compound & symmetry & case & theory & remark & volume [Å³/atom] & expt. \\
\hline
Al$_{2}$In$_{4}$NSb$_{5}$ & P3m1 & - & MACE-MPA-0 (machine-learned potential) & - & 30.6 & - \\
SnAlCu$_{6}$ & Pmm2 & - & SevenNet-0 (machine-learned potential) & - & 13.4 & - \\
wurtzite CdSe & - & [11-20] axis strained uniaxially by +3% & MACE-MPA-0+D3(BJ) (machine-learned potential) & - & 29.1 & unstrained CdSe (P63mc): volume 28.05 Å³/atom (diffraction) \\
Ge & R-3m & - & rev-vdW-DF2 & - & 23.5 & Ge (Fd-3m): volume 22.63 Å³/atom (298 K, diffraction) \\
Sr$_{2}$KAsI$_{2}$ & P-6m2 & - & DFT-PBEsol & - & 37.0 & - \\
AlGaAs$_{2}$ & F-43m & - & DFT-PBEsol & - & 22.8 & - \\
MoNbTa$_{2}$P$_{4}$ & P3m1 & ε$_{biax}$ = +1.5% in the (0001) plane & DFT-PBEsol & - & 15.5 & - \\
Ni$_{2}$FeCo & Pmmm & - & MACE-MPA-0 (machine-learned potential) & not the ground state & 11.2 & - \\
ZnGeNAs & P3m1 & - & PBE+D3 & - & 16.8 & - \\
InGaAl2N4 & P-6m2 & at 6 GPa & DFT-r2SCAN & - & 11.2 & - \\
GeSi6 & R3m & - & Tersoff (force field) & - & 20.4 & - \\
K2ZrWO6 & P4/mmm & -1.6% biaxial strain in the (100) plane & DFT-PBE & - & 13.2 & - \\